DFT results

Formula, Space group, Case, experiment, Theory, Volume [Å³ per atom]
TaSc2S6, "P-31m, #162", -, -, r2SCAN+D4, 21
Li7Zn8N8, F-43m, -, -, DFT (r2SCAN), 10
Au11Cu5Pt2Pd2, "P4/mmm, #123", -, -, DFT (r2SCAN), 16
HfAuAgTl2Te4, "Pccm, #49", -, -, DFT (r2SCAN), 33
ZrGe8Si3Se24, "P1, #1", -, -, r2SCAN+rVV10, 27
Sn2AuPd5, "P4/mmm, #123", -, -, DFT (PBEsol), 16
Mn2LiAs, "P-4m2, #115", -, -, DFT (r2SCAN), 15
Al3Cu2Pd, "P-3m1, #164", -, -, DFT (r2SCAN), 13
Be2GaPN4, I-4, no spin, -, DFT (r2SCAN), 9
LiCo4AlO8, F-43m, -, -, hybrid DFT (HSE06), 9
SnP2N4, "Cmm2, #35", -, -, r2SCAN+rVV10, 13
Ag3PrSe3, "P-31m, #162", -, -, r2SCAN+rVV10, 24
ZrBeN2, "P3m1, #156", -, -, DFT (r2SCAN), 11
TiFePt2, Pmmn, -, -, DFT (r2SCAN), 15
Ag4NiO, "I4/mmm, #139", -, -, DFT (r2SCAN), 15
GaPd2NaSe4, "Pmmn, #59", -, -, hybrid DFT (HSE06), 22
AlHf3N5, P-31m, -, -, DFT (r2SCAN), 16
BiCuMg, "F-43m, #216", -, -, HSE06+D3, 20
NiNd2O4, "Immm, #71", -, NiNd2O4 (Cmce): volume 12.98 Å³/atom (diffraction), r2SCAN+U, 14
La2BeGeO6, Fm-3m, -, -, HSEsol, 10
Hf6N2Te, "C222_1, #20", -, -, DFT (r2SCAN), 18
tsumoite (bismuth monotelluride), -, -, volume 33.94 Å³/atom (diffraction), DFT (r2SCAN), 36
Zr2Zn2Bi2Ba3Na2O7, "I4/mmm, #139", -, -, DFT (r2SCAN), 19
AuRuTa2, "P4/mmm, #123", -, -, DFT (r2SCAN), 17
protactinium(V) oxybromide, "C2/m, #12", -, volume 27.98 Å³/atom (diffraction), r2SCAN+rVV10, 29
Al2NiBe2GeO8, "Pmc2_1, #26", -, -, r2SCAN+U, 9
Hg4Sc11B20, "P-6m2, #187", -, -, DFT (r2SCAN), 12
Pt4Y3Ba, "Pmmn, #59", -, -, DFT (r2SCAN), 24
IrPd12Pt3Sb16, P-3m1, -, -, DFT (r2SCAN), 21
ScCdCuS3, "R3m, #160", -, -, DFT (r2SCAN), 20
Hf2Tl2O5, "P-1, #2", -, -, DFT (r2SCAN), 17
BeZn3S4, "I-42m, #121", -, -, HSEsol, 18